First-principles data

Q: What does r²SCAN+D3(BJ) give for Na5PF2 [P4/mmm] (at 3 GPa)?
A: The unit-cell parameter a is 4.410 Å, the unit-cell edge length c is 7.132 Å, the volumetric mass density is 2.202 g/cm3, the average nearest-neighbor distance ⟨d_NN⟩ is 2.303 Å, the shortest Na–X distance (X in the first shell) is 2.204 Å and the maximum distance from Na to its first-shell neighbors is 2.239 Å.

Task: estimate the DFT (PBE) result for Pr2Mn2RuIn9 [#63].
Answer: unit-cell parameter a 14.48 Å, lattice parameter b 8.289 Å and unit-cell edge length c 10.64 Å

Q: What does DFT (PBEsol) give for FeB [Pnma]?
A: The unit-cell parameter a is 5.318 Å, the lattice parameter b is 2.939 Å, the unit-cell edge length c is 3.958 Å, the volumetric mass density is 7.156 g/cm3, the average nearest-neighbor distance ⟨d_NN⟩ is 1.955 Å and the shortest Fe–X distance (X in the first shell) is 2.117 Å.
Measurements on it find a = 5.51, b = 2.95, c = 4.06 Å (powder, room-temperature XRD, on the paper's own axes) and a density of 6.75 g/cm³.

Q: What does r2SCAN meta-GGA give for Co2TiAl4 [#8] (-2.25% uniaxial deformation along [001])?
A: The unit-cell parameter a is 9.228 Å, the lattice parameter b is 2.876 Å, the unit-cell edge length c is 6.973 Å, the volumetric mass density is 4.920 g/cm3, the average nearest-neighbor distance ⟨d_NN⟩ is 2.485 Å and the shortest Co–X distance (X in the first shell) is 2.435 Å.

Q: What does DFT (PBEsol) give for Ti3Hg [#221]?
A: The unit-cell parameter a is 4.077 Å, the volumetric mass density is 8.431 g/cm3 and the average nearest-neighbor distance ⟨d_NN⟩ is 2.883 Å.
Experiment gives it a = 4.165 Å (Cu3Au type, high-temperature form).

Q: What does DFT-LDA give for SrBaHf2O6 [P4/mmm] (-0.5% uniaxial strain along [110])?
A: The unit-cell parameter a is 4.084 Å, the unit-cell edge length c is 8.184 Å, the volumetric mass density is 8.247 g/cm3, the average nearest-neighbor distance ⟨d_NN⟩ is 2.204 Å, the shortest Sr–X distance (X in the first shell) is 2.856 Å and the maximum distance from Sr to its first-shell neighbors is 2.898 Å.

Task: estimate the rVV10 result for GeBi4Te7 [#164].
Answer: unit-cell parameter a 4.459 Å, unit-cell edge length c 24.24 Å, volumetric mass density 7.169 g/cm3 and average nearest-neighbor distance ⟨d_NN⟩ 3.122 Å
When it is measured, a = 4.348, c = 23.92 Å and the density is 7.61 g/cm³ (hexagonal).

Q: What does DFT (PBEsol) give for Fe2CoPt2Ir3 [#25] (-2% isotropic strain within the (010) plane)?
A: The unit-cell parameter a is 3.637 Å, the lattice parameter b is 3.877 Å, the unit-cell edge length c is 7.374 Å, the volumetric mass density is 18.17 g/cm3, the average nearest-neighbor distance ⟨d_NN⟩ is 2.561 Å and the shortest Fe–X distance (X in the first shell) is 2.535 Å.

Q: What does DFT (PBEsol) give for KCdSb [P4/nmm]?
A: The unit-cell parameter a is 4.788 Å, the unit-cell edge length c is 8.159 Å, the volumetric mass density is 4.853 g/cm3, the average nearest-neighbor distance ⟨d_NN⟩ is 3.147 Å, the shortest Sb–X distance (X in the first shell) is 2.949 Å and the maximum distance from Sb to its first-shell neighbors is 2.949 Å.
Experiment gives it a = 4.778, c = 8.277 Å (tetragonal, powder XRD).

Task: estimate the DFT (PBEsol) result for In2AlP2As [#8] (+2% uniaxial deformation along [010]).
Answer: unit-cell parameter a 13.57 Å, lattice parameter b 4.182 Å, unit-cell edge length c 5.736 Å, volumetric mass density 4.421 g/cm3, average nearest-neighbor distance ⟨d_NN⟩ 2.450 Å and shortest Al–X distance (X in the first shell) 2.360 Å

Task: estimate the DFT (PBEsol) result for a free-standing 2D crystal of Hf2ZrS3Se3 (uniaxially strained by +0.5% along a shortest lattice vector).
Answer: unit-cell parameter a 3.682 Å, lattice parameter b 18.99 Å, average nearest-neighbor distance ⟨d_NN⟩ 2.566 Å, separation of the outermost nuclei along the surface normal 3.189 Å, shortest Hf–X distance (X in the first shell) 2.508 Å and maximum distance from Hf to its first-shell neighbors 2.669 Å

Q: What does PBE+U give for ordered Ba0.5Sr1.5VO4 [#8]?
A: The unit-cell parameter a is 12.46 Å, the lattice parameter b is 12.79 Å, the unit-cell edge length c is 5.587 Å and the cell angle beta (conventional cell) is 116.6 deg.

Q: What does DFT (PBEsol) give for gadolinium orthogallate [#12]?
A: The unit-cell parameter a is 12.83 Å, the lattice parameter b is 3.656 Å, the unit-cell edge length c is 5.795 Å, the volumetric mass density is 6.735 g/cm3, the average nearest-neighbor distance ⟨d_NN⟩ is 1.966 Å and the cell angle beta (conventional cell) is 94.17 deg.

Task: estimate the DFT (PBE) result for Mn4Co8AlSi3 [#166].
Answer: unit-cell parameter a 3.990 Å and unit-cell edge length c 39.09 Å

Q: What does DFT (PBE) give for ZrTi2N3 [#71]?
A: The unit-cell parameter a is 3.092 Å, the lattice parameter b is 4.397 Å, the unit-cell edge length c is 9.286 Å, the volumetric mass density is 6.023 g/cm3, the average nearest-neighbor distance ⟨d_NN⟩ is 2.143 Å and the shortest Ti–X distance (X in the first shell) is 2.115 Å.

Q: What does PBE+D3(BJ) give for AgBiPCl [#31] (+0.75% uniaxial deformation along [100])?
A: The unit-cell parameter a is 4.098 Å, the lattice parameter b is 10.69 Å, the unit-cell edge length c is 4.240 Å, the volumetric mass density is 6.854 g/cm3, the average nearest-neighbor distance ⟨d_NN⟩ is 2.554 Å and the shortest Bi–X distance (X in the first shell) is 2.720 Å.

Task: estimate the DFT (PBEsol) result for manganese sulfide [#36].
Answer: unit-cell parameter a 3.818 Å, lattice parameter b 6.421 Å, unit-cell edge length c 6.322 Å, volumetric mass density 3.729 g/cm3 and average nearest-neighbor distance ⟨d_NN⟩ 2.316 Å
Experiment gives MnS (α, Fm-3m) a density of 3.99 g/cm³ (pycnometry).

Q: What does DFT (PBE) give for ordered Hf0.5Zr0.5N [#129] (+1% isotropic strain within the (001) plane)?
A: The unit-cell parameter a is 3.259 Å, the unit-cell edge length c is 9.102 Å, the volumetric mass density is 10.23 g/cm3, the average nearest-neighbor distance ⟨d_NN⟩ is 2.254 Å, the shortest Hf–X distance (X in the first shell) is 2.232 Å and the maximum distance from Hf to its first-shell neighbors is 2.305 Å.

Task: estimate the DFT (PBEsol) result for ordered BaSe0.5S0.5 [#123] (+2.4% isotropic strain within the (001) plane).
Answer: unit-cell parameter a 4.678 Å, unit-cell edge length c 6.417 Å, volumetric mass density 4.560 g/cm3, average nearest-neighbor distance ⟨d_NN⟩ 3.209 Å, shortest S–X distance (X in the first shell) 3.209 Å and maximum distance from S to its first-shell neighbors 3.308 Å

Task: estimate the DFT (PBEsol) result for CuMn2BiSe4 [#8].
Answer: unit-cell parameter a 13.99 Å, lattice parameter b 4.119 Å, unit-cell edge length c 6.655 Å, volumetric mass density 6.061 g/cm3, average nearest-neighbor distance ⟨d_NN⟩ 2.457 Å and cell angle beta (conventional cell) 93.77 deg

Task: estimate the DFT-LDA result for a free-standing 2D crystal of antimony telluride.
Answer: unit-cell parameter a 4.211 Å, average nearest-neighbor distance ⟨d_NN⟩ 2.998 Å, separation of the outermost nuclei along the surface normal 7.319 Å, shortest Te–X distance (X in the first shell) 2.967 Å and maximum distance from Te to its first-shell neighbors 3.123 Å

Task: estimate the DFT (PBEsol) result for LiNa2CuSe2 [#187] (+1% isotropic strain within the (0001) plane).
Answer: unit-cell parameter a 4.197 Å, unit-cell edge length c 7.815 Å, volumetric mass density 3.823 g/cm3, average nearest-neighbor distance ⟨d_NN⟩ 2.649 Å, shortest Na–X distance (X in the first shell) 3.102 Å and maximum distance from Na to its first-shell neighbors 3.124 Å

Q: What does DFT-LDA give for La2RuAlO6 [#123] (pressure: 4 GPa)?
A: The unit-cell parameter a is 5.397 Å, the unit-cell edge length c is 3.758 Å, the volumetric mass density is 7.612 g/cm3, the average nearest-neighbor distance ⟨d_NN⟩ is 2.018 Å, the shortest O–X distance (X in the first shell) is 1.838 Å and the maximum distance from O to its first-shell neighbors is 1.979 Å.

Q: What does DFT (PBEsol) give for Ti3C2 MXene [#194] (pressure: 6 GPa)?
A: The unit-cell parameter a is 3.008 Å, the unit-cell edge length c is 14.75 Å, the volumetric mass density is 4.816 g/cm3, the average nearest-neighbor distance ⟨d_NN⟩ is 2.060 Å, the shortest C–X distance (X in the first shell) is 2.036 Å and the maximum distance from C to its first-shell neighbors is 2.153 Å.

Task: estimate the DFT (PBE) result for zircon-type bismuth vanadate.
Answer: unit-cell parameter a 7.394 Å, unit-cell edge length c 6.477 Å, volumetric mass density 6.076 g/cm3, average nearest-neighbor distance ⟨d_NN⟩ 1.844 Å, shortest Bi–X distance (X in the first shell) 2.418 Å and maximum distance from Bi to its first-shell neighbors 2.522 Å
As measured, BiVO4 (I41/amd) has a = 7.303, c = 6.458 Å (dreyerite, zircon type) and a density of 6.25 g/cm³ (dreyerite, X-ray).

Task: estimate the DFT (PBE) result for FeCo2Ni [Cmmm] (-0.5% biaxial strain in the (001) plane).
Answer: unit-cell parameter a 4.970 Å, lattice parameter b 7.101 Å, unit-cell edge length c 2.498 Å, volumetric mass density 8.755 g/cm3, average nearest-neighbor distance ⟨d_NN⟩ 2.485 Å and shortest Fe–X distance (X in the first shell) 2.485 Å

Task: estimate the DFT (PBEsol) result for ordered Sc0.6Al0.4N [#139].
Answer: unit-cell parameter a 3.075 Å, unit-cell edge length c 21.59 Å, volumetric mass density 4.211 g/cm3, average nearest-neighbor distance ⟨d_NN⟩ 2.112 Å, shortest N–X distance (X in the first shell) 2.087 Å and maximum distance from N to its first-shell neighbors 2.314 Å

Task: estimate the DFT (PBEsol) result for In2GaAsBi2 [#156] (pressure: 2 GPa).
Answer: unit-cell parameter a 4.437 Å, unit-cell edge length c 10.95 Å, volumetric mass density 7.048 g/cm3, average nearest-neighbor distance ⟨d_NN⟩ 2.646 Å and mean distance d_avg of the 4 nearest atoms from the Ga site 2.643 Å

Q: What does DFT (PBE) give for WTeMoO9 [#38]?
A: The unit-cell parameter a is 3.821 Å, the lattice parameter b is 5.401 Å, the unit-cell edge length c is 16.20 Å, the volumetric mass density is 5.479 g/cm3 and the average nearest-neighbor distance ⟨d_NN⟩ is 1.907 Å.

Task: estimate the DFT (PBE) result for TiTaW2N4 [#156].
Answer: unit-cell parameter a 3.078 Å, unit-cell edge length c 12.02 Å, volumetric mass density 10.99 g/cm3, average nearest-neighbor distance ⟨d_NN⟩ 1.962 Å, shortest Ta–X distance (X in the first shell) 1.993 Å and maximum distance from Ta to its first-shell neighbors 2.110 Å

Q: What does DFT (PBE) give for Sn2HF [#115] (pressure: 6 GPa)?
A: The unit-cell parameter a is 3.159 Å, the unit-cell edge length c is 6.802 Å, the volumetric mass density is 6.296 g/cm3, the average nearest-neighbor distance ⟨d_NN⟩ is 2.250 Å and the mean distance d_avg of the 2 nearest atoms from the Sn site is 2.174 Å.

Q: What does DFT (PBE) give for R8 Ge [R-3]?
A: The unit-cell parameter a is 10.01 Å, the unit-cell edge length c is 5.968 Å, the volumetric mass density is 5.590 g/cm3 and the average nearest-neighbor distance ⟨d_NN⟩ is 2.510 Å.
When Ge (Fd-3m) is measured, the density is 5.323 g/cm³ (at STP).